First-principles data

Formula; Symmetry; System; Theory; Result; experiment
tetragonal FeO; I4/mmm; -; r²SCAN+U; V/N 10.4 Å3/atom; FeO (R-3m): volume 10.05 Å³/atom (10 K, diffraction)
RbCdCl3; P4/mmm; -; r²SCAN+rVV10; "wavenumber of the lowest optical phonon at the Γ point -10 cm-1; max. Gamma-point phonon frequency (incl. LO/TO splitting) 328 cm-1"; -
monoclinic CdCo2Mn3O8; C2/m; -; r²SCAN; "ρ 5.67 g/cm³; energy relative to the most stable decomposition products 71 meV atom⁻¹; cohesion energy 4.74 eV atom⁻¹"; -
monoclinic MoSeTe; P21/m; -; r²SCAN+D4; net spin moment 0.00 μ_B/atom; -
CuGaO2; Pna21; -; r²SCAN; "ρ 5.76 g/cm³; energy relative to the most stable decomposition products 174 meV atom⁻¹; cohesion energy 4.44 eV atom⁻¹"; CuGaO2 (R-3m): density 6.034 g/cm³ (X-ray)
tetragonal Be6CoNi; P4/mmm; -; r²SCAN; V/N 8.3 Å3/atom; -
tetragonal AgF6Sn; I4/mmm; -; r²SCAN; V/N 18.2 Å3/atom; AgF6Sn (P-1): volume 14.73 Å³/atom (diffraction)
AgI; P3m1; -; HSEsol; "calculated minimum direct energy gap 1.41 eV; ρ 5.82 g/cm³; energy relative to the most stable decomposition products 30 meV atom⁻¹"; "AgI (phase not stated): density 5.68 g/cm³ (298 K); AgI (wurtzite, P63mc): band gap 2.8 eV (300 K)"
rhombohedral BiLa2Sb; R-3m; -; r²SCAN+rVV10; "ρ 7.10 g/cm³; cohesion energy 4.86 eV atom⁻¹; DOS at the Fermi level 0.078 per eV per atom"; -
orthorhombic FInO; Cmmm; -; r²SCAN; V/N 13.7 Å3/atom; FInO (Fddd): volume 12.48 Å³/atom (diffraction)
Li2Dy2O(PO4)2; I-42m; -; r²SCAN; V/N 11.6 Å3/atom; -
monoclinic Eu3I3P; P21/m; -; r²SCAN+U, with Eu²⁺ and U = 5 eV; "energy position of the first unoccupied 4f state from r²SCAN+U 9.5 eV; uppermost filled 4f level position calculated with r2SCAN + Hubbard U -0.8 eV"; -
orthorhombic INO; Pmc21; -; r²SCAN+D4; V/N 35.4 Å3/atom; -
tetragonal O4RhTa; I41md; -; PBE; net spin moment 0.00 μ_B/atom; -
rhombohedral Ba2BiO6Sc; R-3; -; PBE; "ρ 6.86 g/cm³; cohesion energy 5.32 eV atom⁻¹"; -
cubic Ba2NiO6Ru; Fm-3m; -; r²SCAN+U; "maximum local magnetic moment 1.73 μB; spontaneous magnetization 0.36 T; Fermi-level spin polarization magnitude 100 %; energy gain of the FM state over the most stable alternative spin configuration 16 meV per magnetic atom"; -
trigonal Cl2PtTh2; P-3m1; -; r²SCAN+rVV10; V/N 28.5 Å3/atom; -
rhombohedral Cl9Cs3Tl2; R-3c; -; r²SCAN+rVV10; "ρ 4.40 g/cm³; energy relative to the most stable decomposition products -16 meV atom⁻¹; cohesion energy 2.99 eV atom⁻¹"; -
rhombohedral Mg4Se5Sr; R-3m; -; r²SCAN; "ρ 4.30 g/cm³; cohesion energy 3.73 eV atom⁻¹"; -
tetragonal Mg2PdPrSn; I4/mmm; -; r²SCAN; formation energy per atom -0.70 eV atom⁻¹; -
cubic GdMg7; Im-3m; -; PBE; net spin moment 0.99 μ_B/atom; -
KSb2; C2/m; -; r²SCAN+rVV10; net spin moment 0.00 μ_B/atom; -
tetragonal B4CaCo2Fe2; P-4; -; r²SCAN; "ρ 5.63 g/cm³; energy relative to the most stable decomposition products 67 meV atom⁻¹; cohesion energy 5.36 eV atom⁻¹; DOS at the Fermi level 0.47 per eV per atom"; -
triclinic PPt4Rb; P-1; NSP calculation; r²SCAN; "ρ 9.20 g/cm³; cohesion energy 4.79 eV atom⁻¹; DOS at the Fermi level 0.303 per eV per atom"; -
tetragonal H2I2Rb; P-4m2; -; r²SCAN; net spin moment 0.00 μ_B/atom; -
EuTaO2N; P4/mmm; -; r²SCAN; V/N 13.1 Å3/atom; -
tetragonal BeCa2N2; I4/mmm; -; r²SCAN; high-frequency dielectric constant ε∞ (r2SCAN) 5.06; -
triclinic AuRb5Sn4; P-1; -; HSE06; calculated band gap Eg 0.96 eV; -
rhombohedral FeS; R3m; -; r²SCAN; "ρ 4.44 g/cm³; cohesion energy 4.26 eV atom⁻¹; DOS at the Fermi level 0.041 per eV per atom"; "FeS (phase not stated): cohesive energy 792 kJ/mol, or 4.1 eV per atom (heats of formation); FeS (α, hexagonal, P-62c): density 4.74 g/cm³ (298 K)"
orthorhombic B4Ir2MoV3; Pmm2; -; r²SCAN; calculated band gap Eg 0.00 eV; -
monoclinic SbSe2TeTl3; P21; -; r²SCAN+rVV10; bulk modulus B 23 GPa; -
hexagonal KNaS2; P63/mmc; -; derived from HSE06 under pressure (with r²SCAN+rVV10's cells and pressures); magnitude of the derivative of the HSE06 energy gap with respect to ln V 0.56 eV; -